Computed values

WMoS3Se [P3m1], -3% biaxial strain in the (0001) plane / SevenNet-l3i5+D3(BJ) (machine-learned potential) / atomic volume 17 Å3/atom
Ba2ZrSnO6 [P4/mmm] / B3LYP / theoretical VBM–CBM gap 4.2 eV [lab value: BaZr0.5Sn0.5O3 (alloy, Pm-3m): band gap = 4.2 eV (UV-vis diffuse reflectance at room temperature)]
orthorhombic ScGeSbTe₄ [Cccm] / PBE / atomic volume 31 Å3/atom
trigonal ordered HfW₀.₅Mo₁.₅N₃ [P3m1], -0.75% isotropic strain within the (0001) plane / PET-OMAD-S (machine-learned potential) / strain energy per atom 1.770 meV atom⁻¹ / half-trace of the in-plane stress tensor (compression negative) -3.821 GPa
NaZnCO3F [P-6m2], at 4 GPa / r²SCAN / relative volume change -4.062 %
monoclinic Hf₂TiVO₈ [C2/m] / r²SCAN / largest single-site spin moment (m_max) 0.993 μB
hexagonal ordered Si₀.₅Ge₀.₅ [P6₃/mmc], uniaxial [112̄0] strain of +2.4%, laterally clamped / PBE0@PBE / theoretical VBM–CBM gap 1.5 eV [lab value: Si0.5Ge0.5 (alloy, amorphous): optical gap = 1.43 eV (film, hydrogenated a-Si,Ge:H, about 50 at.% Ge, magnetron sputtered, Tauc plot)]
L11 CoPt [R-3m] / PBEsol / density 16.16 g cm⁻³ / mean NN distance 2.621 Å / unit cell dimension a 2.665 Å / lattice parameter c 12.73 Å / minimum nearest-neighbour distance for Pt 2.621 Å [lab value: CoPt (P4/mmm): density = 15.5 g/cm³ (equiatomic permanent-magnet alloy)]
antifluorite Rb2Te [Fm-3m] / PBEsol / melting temperature 886.6 K [lab value: Rb2Te (phase not stated): melting point = 775 °C]
hexagonal AlB₂ [P6/mmm], -4.5% biaxial strain parallel to (0001), zero out-of-plane strain / r²SCAN / theoretical VBM–CBM gap 0.0 eV
monteponite (CdO) / MACE-MPA-0 (machine-learned potential) / Voigt–Reuss–Hill shear modulus 42.15 GPa / Young's modulus E in the Hill approximation 113.5 GPa / elastic constant C11 179.1 GPa / elastic constant C12 94.88 GPa / elastic constant C44 42.17 GPa / Poisson's ratio (Voigt–Reuss–Hill average) 0.346
trigonal ScCu₂InO₄ [P3̄m1], -2% isotropic strain within the (0001) plane / PBE / strain component in the direction normal to (0001) 1.144 %
monoclinic ordered Cd₀.₂₅Zn₀.₇₅O [Cm], at 12 GPa / PET-MAD-S 1.6 (machine-learned potential) / atomic volume 12 Å3/atom
cubic ScC [Fm3̄m], in the NbC lattice / PET-MAD-S 1.6 (machine-learned potential) / Voigt–Reuss–Hill shear modulus 88.88 GPa / Young's modulus E in the Hill approximation 235.7 GPa / elastic constant C11 466.8 GPa / elastic constant C12 105.5 GPa / elastic constant C44 52.90 GPa / Poisson's ratio (Voigt–Reuss–Hill average) 0.326
rhombohedral ordered MgGe₀.₅Si₀.₅O₃ [R3], -2% isotropic strain within the (0001) plane / PBEsol / half-trace of the in-plane stress tensor (compression negative) -10.51 GPa
monoclinic TaNbO₅ [Pm], at 12 GPa / GW (G0W0 from PBE) / theoretical direct band gap 4.573 eV